Ni2AuSn4 (R-3m): theory against experiment

### Lattice constant a
| source | value | notes |
|---|---|---|
| r2SCAN | 4.24 Å | calculated |
| measured | 4.226 Å | diffraction |